Computed values

Within r²SCAN, the cubic ErNbRuOs (331) surface (No. 216) is found to have a surface energy of 2.3 J/m².
tellurobismuthite (dibismuth tritelluride) was studied in vdW-DF-cx, where its calculated least direct gap equals 0.26 eV. In the lab, Bi2Te3 (R-3m) shows a smallest direct gap of 0.18 eV.
Within r²SCAN, MgHfWO6 (R3) is found to have a hydrostatic piezoelectric coefficient of 3.5 pC/N, a least principal strain coefficient in a field along the polar axis of -0.5 pC/N, a largest piezoelectric shear coefficient of 29.8 pC/N and a largest coupling of a shear thickness vibration of 23.2 %.
Within r2SCAN+rVV10, tetragonal Sc₄HO₂ (No. 111) (remark: the magnetic order is undecided) is found to have a largest atomic moment of 0.06 μB, a magnetisation of 0.08 T and a size of the spin polarisation at Fermi level of 2 %.
AgCd2GaTe4 (I-42m) (temperature: 300, mass of: Ag, mass: 197.0) was studied in Boltzmann equation in r2SCAN+rVV10, with Ag's mass set to 197, where its mean lattice thermal conductivity at 300 K by the Boltzmann equation in r2SCAN, with one element's mass changed equals 1.65 W/(m K), its lattice thermal conductivity in its best direction at 300 K by the Boltzmann equation in r2SCAN, with one element's mass changed equals 1.66 W/(m K), its lattice thermal conductivity in its worst direction at 300 K by the Boltzmann equation in r2SCAN, with one element's mass changed equals 1.64 W/(m K), its ratio of the best direction's lattice thermal conductivity to the worst's at 300 K by the Boltzmann equation in r2SCAN, with one element's mass changed equals 1.02, its mean lattice thermal conductivity with one isotope of each element at 300 K by the Boltzmann equation in r2SCAN, with one element's mass changed equals 1.66 W/(m K) and its mean width of the phonons, as a share of their frequency, at 300 K by the Boltzmann equation in r2SCAN, with one element's mass changed equals 2.83 %.
the tetragonal Pd₅GeSb (312) surface (No. 123) was studied in r2SCAN+rVV10, where its work function equals 4.7 eV.
Within r²SCAN, the hexagonal BaNi₃Ge₂ (0001) surface (No. 194) (non-spin-polarized) is found to have a surface energy of 1.0 J/m².
monoclinic TlSb₃S₅ (No. 14) was studied in a fit to the RPA's screening (on r2SCAN's bands), where its inverse range of the screening equals 1.21 Å⁻¹.
Within HSE06+D3, GaS (R3m) is found to have a calculated least direct gap of 2.71 eV, a calculated band gap with spin-orbit coupling of 2.18 eV, a density of 4.06 g/cm³ and an energy above competing phases of -86 meV/atom. In the lab, GaS (3-layer polytype, R3m) shows a band gap of 2.53 eV (nanostructure, optical). In the lab, GaS (hexagonal layered, P63/mmc) shows a smallest direct gap of 3.1 eV. In the lab, GaS (hexagonal, P63/mmc) shows a density of 3.75 g/cm³.
Within r²SCAN, Ca6CBi2 (P4/mmm) is found to have a net moment of 0.0 μB per atom.
the rhombohedral RbPd₂Te₃ (0001) surface (No. 166) was studied in r2SCAN+rVV10, where its surface energy equals 0.2 J/m².
Within a photodiode's simulation (drift-diffusion, with HSE06's gap and AMSET on r2SCAN's bands), orthorhombic HgGaAsBr₂ (No. 70) (wavelength: 355, thickness: 2000, diameter: 80, bias: 5, gap: HSE06, bands: semilocal) is found to have a photodiode bandwidth of 4.56 GHz, a quantum efficiency at 355 nm of 100 %, a bandwidth-efficiency product of 4.56 GHz and a saturation current density of 294.4 A/cm².
The (01-18) surface of rhombohedral HfB (hafnium monoboride) (No. 166) was studied in r²SCAN, where its work function equals 3.7 eV.
Within r²SCAN, cubic Sc₃GeB (No. 221) is found to have a density of 3.82 g/cm³, an energy above competing phases of 171 meV/atom, a cohesive energy of 5.02 eV/atom and a states at Fermi level of 0.22 per eV per atom.
Within GW (G0W0@r2SCAN), trigonal Co₂Al₄O₉ (No. 147) is found to have a calculated band gap of 2.5 eV.
Within r2SCAN+rVV10, monoclinic K₂NaAgAl₄S₈ (No. 14) is found to have a net moment of 0.0 μB per atom.
Within r²SCAN, the (01-18) surface of OsIr3Al4 (R-3m) is found to have a work function of 5.0 eV.
Within r²SCAN, monoclinic Fe₃Al₂B₂ (No. 10) is found to have a net moment of 0.0 μB per atom.
tetragonal CuZnSe₂ (No. 122) was studied in r²SCAN, where its volume equals 21 Å³ per atom.
tetragonal WOF₄ (tungsten(VI) oxytetrafluoride) (No. 79) was studied in r²SCAN, where its energy of formation equals -2.8 eV per atom. Measurements on WOF4 (C2/m) find a formation enthalpy of -1500 kJ/mol (alkaline hydrolysis calorimetry).
KSbP2S6 (P21) was studied in r²SCAN, where its calculated least direct gap equals 2.55 eV. Experimentally, it has a band gap of 2.9 eV (powder, 295 K, UV-vis diffuse reflectance).
Within r2SCAN+rVV10, tetragonal Bi₂Ti₂O₇ (bismuth pyrotitanate) (No. 92) is found to have a net moment of 0.0 μB per atom.
orthorhombic YGe₃ (No. 63) was studied in r2SCAN, from the optical spectrum, where its plasma energy of the free electrons equals 5.26 eV.
the tetragonal Fe₂Pd (105) surface (No. 139) was studied in r²SCAN, where its work function equals 4.4 eV.